1. MoTe2 (Pmn21): r²SCAN+D4 volume per atom 26.3 Å3/atom [experiment: MoTe2 (P63/mmc): volume = 24.96 Å³/atom (diffraction)]